Calculated properties

DFT-r2SCAN gives a substitutional S impurity at the Cl site (SCl) in orthorhombic PbClI (space group No. 62) (1-in-8 replacement) a calculated width of the largest electronic gap close to E$_{F}$ of 2.814 eV and a calculated HOMO-LUMO energy gap ΔE$_{HL}$ of 0.000 eV.

DFT-PBEsol gives a neutral Ta interstitial in ilmenite-type LiTaO3 (space group R-3) (40-atom cell) a calculated width of the largest electronic gap close to E$_{F}$ of 2.296 eV and a calculated HOMO-LUMO energy gap ΔE$_{HL}$ of 0.080 eV. When undoped LiTaO3 (R3c) is measured, the band gap is 4.5 eV (UV absorption edge).